Simulation summary

tetragonal Br₄Cl₂MnTl₂ in I4/mmm
functional: SevenNet-0 (machine-learned potential)
cell volume per atom: 30.6 A^3/atom

Sc5Co4Pd in P4/mmm
functional: PET-OMat-S (machine-learned potential)
cell volume per atom: 15.8 A^3/atom

Pt2Ag in P-3m1
functional: DFT (r2SCAN)
cell volume per atom: 15.8 A^3/atom

cubic BaFeO₃ in Pm3̄m
functional: DFT-PBEsol
cell volume per atom: 11.7 A^3/atom
experimental value: BaFeO3 (R3m): volume 13.08 Å³/atom (293 K, diffraction)

hexagonal lead selenide in P6₃/mmc
functional: hybrid DFT (HSE06)
cell volume per atom: 29.5 A^3/atom
experimental value: PbSe (Fm-3m): volume 28.45 Å³/atom (120 K, diffraction)

In2GaAlO6 in R-3
functional: DFT-PBEsol
cell volume per atom: 10.5 A^3/atom

monoclinic sodium antimony disulfide in C2/m
functional: DFT (r2SCAN)
cell volume per atom: 22.7 A^3/atom
experimental value: NaSbS2 (P-1): volume 23.95 Å³/atom (diffraction)

Y5Pd4Ga in P4/mmm
functional: PET-OMat-S (machine-learned potential)
cell volume per atom: 22.0 A^3/atom

orthorhombic InNi₆PdSbSn₃ in Pmm2
functional: hybrid DFT (HSE06)
cell volume per atom: 16.4 A^3/atom

monoclinic AlAsGa₂P₂ in C2
functional: GFN1-xTB (tight binding)
remark: doubtful: it relaxed to a cell whose proportions differ from the given one's by over 8%
cell volume per atom: 18.3 A^3/atom

monoclinic CsS₂V in C2/c
functional: DFT (r2SCAN)
cell volume per atom: 30.4 A^3/atom

cubic AgMgPdZr in F4̄3m
functional: DFT-PBEsol
cell volume per atom: 17.7 A^3/atom

orthorhombic HfNTi₂ in Cmmm
functional: DFT-PBEsol
cell volume per atom: 14.5 A^3/atom

Sn5SSe4 in I4/mmm
functional: PET-MAD-S 1.6 (machine-learned potential)
cell volume per atom: 26.9 A^3/atom

MgZrSb in I4/mmm
functional: DFT (r2SCAN)
cell volume per atom: 23.5 A^3/atom

orthorhombic BiLa₂O₂ in Fmmm
functional: DFT-PBEsol
cell volume per atom: 22.8 A^3/atom

PdPtGe in P4/nmm
functional: MACE-MPA-0 (machine-learned potential)
cell volume per atom: 16.2 A^3/atom

orthorhombic I₄Na₂Sn in Cmmm
functional: hybrid DFT (HSE06)
cell volume per atom: 39.3 A^3/atom

tetragonal O₆Sn₂TiZr in I4mm
functional: DFT-PBEsol
cell volume per atom: 13.4 A^3/atom

tetragonal In₂LaPdRh in P4/nmm
functional: PET-OMAD-S (machine-learned potential)
cell volume per atom: 22.1 A^3/atom

PtSe2 in Pnma
functional: PET-OMAD-S (machine-learned potential)
cell volume per atom: 20.0 A^3/atom
experimental value: PtSe2 (P-3m1): volume 20.18 Å³/atom (diffraction)

3R-AgO₂Sc
functional: MACE-MPA-0 (machine-learned potential)
cell volume per atom: 14.3 A^3/atom

trigonal H₆LiMnRb₂ in P3̄m1
functional: DFT-PBEsol
cell volume per atom: 14.4 A^3/atom

K4FeOsRu2O12 in R3m
functional: PET-OMat-S (machine-learned potential)
cell volume per atom: 12.2 A^3/atom

monoclinic K₃NbO₂SSe in Cm
functional: hybrid DFT (HSE06)
cell volume per atom: 29.1 A^3/atom

monoclinic Nb₉Zr₂ in C2/m
functional: DFT-PBEsol
cell volume per atom: 18.2 A^3/atom

hexagonal BFe₆GaIn in P6̄
functional: DFT (LDA)
cell volume per atom: 11.4 A^3/atom

cubic Au₃Se₄V in P4̄3m
functional: DFT (r2SCAN)
cell volume per atom: 27.1 A^3/atom

orthorhombic Ge₃Pb₅ in Fmm2
functional: DFT (r2SCAN)
cell volume per atom: 34.2 A^3/atom

tetragonal CoFeMnPd in P4mm
functional: PET-OMat-S (machine-learned potential)
remark: doubtful: it relaxed to a cell whose proportions differ from the given one's by over 8%
cell volume per atom: 13.1 A^3/atom

cubic radium telluride in Fm3̄m
functional: hybrid DFT (HSE06)
cell volume per atom: 47.4 A^3/atom

orthorhombic Ga₄Pd₄Y₃ in Immm
functional: DFT (r2SCAN)
cell volume per atom: 18.9 A^3/atom